Calculated properties

| Compound | Symmetry | System | Theory | Result | observed |
|---|---|---|---|---|---|
| Cs3Tl2GaO6 | #12 | +1.5% equibiaxial strain in (010), other strain components zero | r2SCAN | E_strained − E_unstrained 3.987 meV per atom; average in-plane stress (tensile positive) 2.607 GPa | - |
| Fe2CoPdNi4 | #123 | lattice fixed to that of Fe2PtPdNi4 | r2SCAN | density of states within about 0.2 eV of the Fermi energy 0.630 states/eV per atom; spin polarisation of the electronic states near the Fermi level -55.28 %; maximum spin magnetic moment on a single atom 3.365 μB; orbital magnetic moment of the most magnetic element 0.058 μB | - |
| Ca4SbAsBr2 | #119 | - | PET-OMat-S (machine-learned potential) | single-crystal elastic constant C44 15.80 GPa; ν_VRH 0.231; longitudinal sound velocity vl (polycrystalline) 3.719 km s⁻¹; transverse acoustic velocity vT in polycrystalline form 2.199 km s⁻¹; Debye characteristic temperature from elastic data 232.1 K | - |
| AgLi2LaBi2 | #164 | - | HSE06 | volume 24.2 Å³/atom | - |
| Hf5ZrS2 | #5 | - | r2SCAN | mean distance d_avg of the 6 nearest atoms from the S site 2.444 angstrom | - |
| Pt2Co5Ni3 | #156 | - | r2SCAN | density of states within about 0.2 eV of the Fermi energy 0.946 states/eV per atom; spin polarisation of the electronic states near the Fermi level -70.67 %; maximum spin magnetic moment on a single atom 2.044 μB | - |
| beta-InSe | #194 | (0001)-plane biaxial strain: -1% | PBEsol0 | calculated electronic band gap 1.87 eV | InSe (P63/mmc): band gap 1.34 eV (as the energy of the lowest free exciton, at 17 K, by optical absorption, on a single crystal) |
| L12 Fe3Ga | - | uniaxial [111] strain of -2.25%, laterally clamped | PBEsol | mean nearest-neighbour (NN) spacing 2.506 angstrom; shortest bond length from Fe to its first coordination sphere 2.506 angstrom; distance from iron to the furthest atom in its first coordination sphere 2.544 angstrom | - |